Computed values

Mg2CdZn2O5 (space group R3m) by PBE => formation energy -1.8 eV/atom
Mg6MnZnO8 (space group P4/mmm) by PBE+U => formation energy -2.7 eV/atom
Si3N2P2 (space group P2_1/m) by LDA => formation energy -0.5 eV/atom
Rb2Cu2Ti2PN3 (space group Fmm2) by PW91 => formation energy -0.7 eV/atom
In2AlP2As (space group P3m1) by PET-OMat-S (machine-learned potential) => formation energy -0.3 eV/atom
Co2PdNi (space group P2_1/m) by PBEsol => formation energy 0.1 eV/atom
Nb3AsP2 (space group Cm), Cm order with 42% unlike pairs by LDA (remark: doubtful: it includes the strain energy of another functional's geometry) => formation energy -1.0 eV/atom
HfW4NbC6 (space group P3m1) by PET-MAD-S 1.6 (machine-learned potential) => formation energy -0.2 eV/atom
Zr3TiS8 (space group Amm2) by SevenNet-0 (machine-learned potential) => formation energy -1.3 eV/atom
SnSi3O8 (space group C2/m) by LDA (remark: doubtful: it includes the strain energy of another functional's geometry) => formation energy -2.8 eV/atom
In4Al2Sb2PN3 (space group Pm) by LDA (remark: doubtful: it includes the strain energy of another functional's geometry) => formation energy -0.3 eV/atom
LiSbSe2 (space group R-3m) by SevenNet-0 (machine-learned potential) => formation energy -0.6 eV/atom
In5PS4Cl2 (space group Amm2) by PBE => formation energy -0.5 eV/atom
Ba2LuMn4O8 (space group Cmmm) by PBE+U => formation energy -2.5 eV/atom
MgLiBi (space group F-43m) by PBE => formation energy -0.3 eV/atom
SnSSe (space group P3m1), P3m1 order with 10% unlike pairs by r2SCAN+D3(BJ) (remark: doubtful: it includes the strain energy of another functional's geometry) => formation energy -0.5 eV/atom
As8Se3S (space group P3m1) by LDA (remark: doubtful: it includes the strain energy of another functional's geometry) => formation energy -0.1 eV/atom
Hf5MnSb2 (space group I4/mcm) by PBE => formation energy -0.4 eV/atom
Pt2Ru2GeSi (space group R3m) by PBE (remark: doubtful: it includes the strain energy of another functional's geometry) => formation energy -0.3 eV/atom
Sr10As5ClBr4 (space group R-3m) by PBE => formation energy -1.7 eV/atom
Cs4RhAuC4 (space group P-3m1) by PBEsol => formation energy 0.2 eV/atom
Cu2TaNbO6 (space group R3) by PBE => formation energy -2.0 eV/atom
TaMo (space group R-3m) by PBE => formation energy 0.2 eV/atom
LaLuB6C6 (space group R3m) by PW91 (remark: doubtful: it includes the strain energy of another functional's geometry) => formation energy -0.1 eV/atom
Zn3CS (space group Pmmm) by MACE-MPA-0 (machine-learned potential) (remark: doubtful: it relaxed to a cell whose proportions differ from the given one's by over 8%) => formation energy 0.2 eV/atom
Sr2PbTiO6 (space group I4/m) by LDA (remark: doubtful: it includes the strain energy of another functional's geometry) => formation energy -2.8 eV/atom
Cd5S3SeTe (space group Imm2) by rev-vdW-DF2 (remark: doubtful: it includes the strain energy of another functional's geometry) => formation energy -0.6 eV/atom
In4PAs3 (space group R3m) by PBEsol => formation energy -0.2 eV/atom
NiSi (space group Fm-3m) by PBEsol => formation energy 0.0 eV/atom [expt.: NiSi (Pnma): formation enthalpy -86.3 kJ/mol]
Mg2CdZnO4 (space group Pm) by PBE => formation energy -1.9 eV/atom
TaNbC2 (space group Fd-3m) by MACE-MPA-0 (machine-learned potential) => formation energy -0.6 eV/atom
Cs3CdCl5 (space group I4/mcm) by RPBE (remark: doubtful: it includes the strain energy of another functional's geometry) => formation energy -1.7 eV/atom